[r²SCAN] NiCo2Ti3GeSi2 (Pm) (remark: doubtful: it includes the strain energy of another functional's geometry): energy of formation = -0.72 eV/atom
[r²SCAN] GaAl3B2N6 (Cm), neutral Al interstitial, 36-atom cell: net spin moment of the cell = 1 μB, largest spin moment on one atom = 0.210 μB
[PET-OMAD-S (machine-learned potential)] (010)-oriented GeSiO4 surface (P21/c), t_film = 4.3 Å: surface energy = 1.09 J/m2
[SCAN] (010)-oriented Al2GaAs3 surface (Imm2), t_film = 18.3 Å (remark: doubtful: it includes the strain energy of another functional's geometry): surface energy = 0.89 J/m2
[r²SCAN] In2Ga3As4Sb (Cm): lattice constant a = 13.90 Å, lattice constant b = 4.198 Å, lattice constant c = 10.28 Å, density = 5.466 g/cm³, mean distance to the nearest neighbour = 2.507 Å, β of the conventional cell = 119.3 °
[PBEsol] Al2PAs (Pmn21) (remark: doubtful): mean electronic relative permittivity = 8.902, long-wavelength refractive index (mean over directions) = 2.984
[PBEsol] D019 AlMg3: highest zone-centre vibration of the computed cell = 278.4 cm⁻¹
[PBE] Mo5As4 (I4/m), (110) surface, 6.8 Å film: surface energy = 1.05 J/m2
[PBE] Cu2CdSn (P-6m2): elastic constant C13 = 58.95 GPa, elastic constant C33 = 114.8 GPa, elastic constant C44 = 23.48 GPa, Poisson's ratio (Hill average) = 0.412, longitudinal speed of sound in a polycrystal = 3.432 km/s, transverse speed of sound in a polycrystal = 1.329 km/s
[PBE] SnSb (tin antimonide), (100)-oriented film, around 9 Å in thickness: lattice constant a = 3.183 Å, lattice constant b = 6.052 Å, mean distance to the nearest neighbour = 3.028 Å, height between the outermost atoms = 5.979 Å
[PBEsol] orthorhombic magnesium silicon nitride (Pna21): energy of formation = -1.31 eV/atom
[SevenNet-l3i5+D3(BJ) (machine-learned potential)] chalcopyrite CuInS2 (I-42d), (110) surface, 3.9 Å film: surface energy = 0.57 J/m2
[MACE-MPA-0 (machine-learned potential)] Y2TeO6 (R-3): volume = 17.7 Å³/atom; vs lab value: Y2TeO6 (P212121): volume 13.08 Å³/atom (293 K, diffraction)
[PBE+D3] (100)-oriented BiNa2SbO4 surface (C2), t_film = 11.8 Å (remark: doubtful: it includes the strain energy of another functional's geometry): surface energy = 0.65 J/m2
[PBEsol] delta-CuTi, neutral Ti-on-Cu antisite defect (TiCu), simulation box of 32 atoms: density of states within about 0.4 eV of the Fermi level = 1.165 states/eV per atom
[LDA] GaAl5N3P3 (Cm), Sc substituting for Al (site 1 of 5), 1 in 15 (remark: doubtful: it includes the strain energy of another functional's geometry): substitution energy = -1.05 eV
[PBEsol+D3(BJ)] (11-20)-oriented Al3Ga2Sb4As surface (R3m), t_film = 6.5 Å: ionization energy = 4.80 eV
[PBEsol] NaO3Br (P213): mean electron mass = 2.05 m_e
[PBEsol] (010)-oriented NbTa surface (Cmmm), t_film = 9.3 Å: density of states within about 0.2 eV of the Fermi level = 1.297 states/eV per atom
[WC] FeCo, (110)-oriented film, around 8 Å in thickness: net moment = 2.25 μB/atom
[r²SCAN] Zr2CN (R-3m), (11-20) surface, 8.2 Å film (remark: doubtful: it includes the strain energy of another functional's geometry): surface energy = 3.12 J/m2
[PBEsol] (110)-oriented NiCoFe2 surface (P4/mmm), t_film = 4.1 Å: net moment = 2.06 μB/atom
[optB86b-vdW] CdPbTe2 (R-3m), neutral Pb self-interstitial (Pb_i), simulation box of 28 atoms (remark: doubtful): density of states within about 0.4 eV of the Fermi level = 0.235 states/eV per atom
[PBE+D3(BJ)] TaSnSe4 (P-3m1): lattice constant a = 3.648 Å, lattice constant c = 12.15 Å